First-principles data

Within r²SCAN, hexagonal La2ZnGeO2 (P6_3/mmc) is found to have a cell volume per atom of 19.4 Å^3/atom. Within r²SCAN, RbPd3GeSi (Ima2) is found to have a cell volume per atom of 18.9 Å^3/atom. Within r2SCAN+U, tetragonal titanium tungsten oxide Ti4W6O25 (I-4) is found to have a cell volume per atom of 12.8 Å^3/atom. orthorhombic Cd8SnSi3O16 (C222) was studied in HSE06, where its cell volume per atom equals 13.1 Å^3/atom. Within r²SCAN, rhombohedral lutetium indium oxide LuIn3O6 (R-3) is found to have a cell volume per atom of 13.0 Å^3/atom. orthorhombic lead scandium selenide PbSc2Se4 (Pnma) was studied in r2SCAN+rVV10, where its cell volume per atom equals 24.4 Å^3/atom. Within r2SCAN+rVV10, orthorhombic niobium palladium telluride NbPdTe5 (Pnma) is found to have a cell volume per atom of 27.6 Å^3/atom. trigonal titanium tin oxide Ti2SnO6 (P-31m) was studied in HSEsol, where its cell volume per atom equals 10.4 Å^3/atom. Within r2SCAN+rVV10, ZnAu2SiS4 (P-42c) is found to have a cell volume per atom of 26.5 Å^3/atom. rhombohedral Mg10ZnO10(OH)F (R-3m) was studied in r2SCAN+rVV10, where its cell volume per atom equals 9.2 Å^3/atom. TcSi23O48 (C2) was studied in PBE0, where its cell volume per atom equals 13.3 Å^3/atom. triclinic Al2Ge2O7 (P-1) was studied in r²SCAN, where its cell volume per atom equals 9.1 Å^3/atom. In the lab, Al2Ge2O7 (C2/c) shows a volume of 11.39 Å³/atom (diffraction). trigonal Hf2PtAuAlN (P3m1) was studied in r²SCAN, where its cell volume per atom equals 16.1 Å^3/atom. monoclinic cesium gallium antimonide Cs6GaSb3 (P2_1/m) was studied in r2SCAN+rVV10, where its cell volume per atom equals 43.3 Å^3/atom. Experimentally, it has a volume of 44.01 Å³/atom (diffraction). Within r²SCAN, trigonal La2O2(O2) (P3_121) is found to have a cell volume per atom of 15.5 Å^3/atom. Within r²SCAN, monoclinic BaSrZrTi2O8 (C2) is found to have a cell volume per atom of 13.0 Å^3/atom. tetragonal Os-Ir compound OsIr (P4/mmm) was studied in r²SCAN, where its cell volume per atom equals 14.1 Å^3/atom. trigonal tantalum vanadium carbide Ta2VC3 (P-3m1) was studied in r²SCAN, where its cell volume per atom equals 10.5 Å^3/atom. rhombohedral vanadium nitride V14N15 (R-3m) was studied in r²SCAN, where its cell volume per atom equals 8.5 Å^3/atom. Within r2SCAN+rVV10, Cu2MgSiTe4 (Pmn21) is found to have a cell volume per atom of 27.4 Å^3/atom. Within r²SCAN, orthorhombic MgGa3GeN5 (Cmc2_1) is found to have a cell volume per atom of 11.5 Å^3/atom. Within r²SCAN, orthorhombic Cd2NbSbO7 (Imma) is found to have a cell volume per atom of 12.6 Å^3/atom. tetragonal Sn(SeO4)F2 (P4/n) was studied in r2SCAN+rVV10, where its cell volume per atom equals 17.4 Å^3/atom. Within r2SCAN+rVV10, monoclinic K2Hf3Pd9As3P4 (Pm) is found to have a cell volume per atom of 16.9 Å^3/atom.